First-principles data

With PBE, we obtain for the (010) face of tsumgallite (HGaO₂) (4.5 Å slab) (remark: doubtful: it includes the strain energy of another functional's geometry) a surface formation energy of 1.21 J m-2.

With revPBE, we obtain for Fe₃Co₂Al (P4/mmm) an average DOS within approximately ±0.4 eV of the Fermi level of 0.856 states/eV per atom, a spin polarisation in the vicinity of the Fermi level of -56.10 % and a maximum local spin moment of 2.680 μB.

Calculations on the (001) face of cassiterite (tin(IV) oxide) (4.8 Å slab) with revPBE+D3(BJ) yield an EA of 6.01 eV. In the lab, SnO2 (rutile, P42/mnm) shows an electron affinity of 4.5 eV (approximate, from conduction band minimum versus vacuum).

With SevenNet-0 (machine-learned potential), we obtain for MgGeO3 (R32) a stiffness matrix element C44 of 84.31 GPa.

With LDA, we obtain for beta-disilver telluride(010) (8.8 Å slab) (remark: doubtful) an electron work function of 4.88 eV.

Calculations on the (110) face of galena (lead monosulfide) (10.4 Å slab) with r²SCAN+rVV10 yield an EA of 4.26 eV. In experiments on PbS (Fm-3m), the electron affinity is 4.6 eV (300 K).

Calculations on NbLi (Pm3̄m) with PBEsol yield a unit-cell edge length a of 3.092 angstrom, a ρ of 5.611 g cm⁻³, a mean NN distance of 2.677 angstrom and an average nearest-neighbor distance around Nb (CN = 8) of 2.677 angstrom.

Calculations on an arsenic dopant on a phosphorus site in TlInP₂S₇ (C2) (1 out of 6) with HSE06@PBE yield a calculated max. energy gap near E_F of 2.838 eV and a calculated energy gap between occupied and unoccupied states of 2.838 eV.

With HSE06, we obtain for a nanosheet of ordered HfSe₁.₂₅S₀.₇₅ an ionization potential of 6.11 eV.

With PBEsol, we obtain for a neutral oxygen-site vacancy (site 2 of 3) in ordered Hf₀.₂₅Ti₀.₇₅O₂ (C222) (simulation box of 36 atoms) a calculated max. energy gap near E_F of 2.523 eV and a calculated energy gap between occupied and unoccupied states of 0.000 eV.

Calculations on MoCo₃ (Pm3̄m) with PET-OMat-S (machine-learned potential) yield a V/N of 11.5 Å³/atom. Experimentally, MoCo3 (P63/mmc) has a volume of 11.69 Å³/atom (diffraction).

Calculations on A15 Zr3Au (Pm-3n) with PBEsol (remark: doubtful: the average over energy may be far from the value at the Fermi level itself, and can even change the other way) yield an average DOS within approximately ±0.4 eV of the Fermi level of 0.960 states/eV per atom.